Crystal & Symmetry & experiment & Functional & Average volume per atom [Å³/atom] \\
\hline
Al2Ge2Sr & P-3m1 & - & r²SCAN & 23.1 \\
NbO6SbTi & Cc & - & HSE & 12.3 \\
CuNbTe2 & P2_1/m & - & r²SCAN+rVV10 & 22.3 \\
C3N6Sm2 & R-3c & - & r²SCAN & 17.5 \\
RhSiY & Pnma & - & r²SCAN & 18.0 \\
Zr2O(PO4)2 & Cmce & volume 13.06 Å³/atom (diffraction) & r²SCAN & 13.3 \\
Se2Ta & P6_3/mmc & volume 21.58 Å³/atom (diffraction) & vdW-DF-cx & 21.2 \\
Fe2Zn & Cmcm & - & r²SCAN & 12.3 \\
HfScSn & P4/nmm & - & LDA & 21.9 \\
ordered Hf0.75Zr2.25O & R32 & - & r²SCAN & 17.8 \\
Zr3TlO & Cmcm & - & r²SCAN & 18.5 \\
NaPt2Se3 & P63mc & - & r²SCAN+rVV10 & 22.2 \\